Rh3Pt3Au2Zn4 (I4/mmm)
functional: PET-OMAD-S (machine-learned potential)
cell volume per atom: 14 Å^3/atom

HfZr2VN2 (Amm2)
functional: DFT (r2SCAN)
cell volume per atom: 14 Å^3/atom

β-cristobalite-type GeO₂ (I4̄2d), +2.4% uniaxial deformation along [001]
functional: PET-MAD-S 1.6+D3(BJ) (machine-learned potential)
cell volume per atom: 16 Å^3/atom
observed: unstrained GeO2 (P42/mnm): volume = 9.22 Å³/atom (diffraction)

InCu₂LaO₄ (P3̄m1), (0001) in-plane biaxial strain of -3%
functional: SevenNet-0 (machine-learned potential)
cell volume per atom: 16 Å^3/atom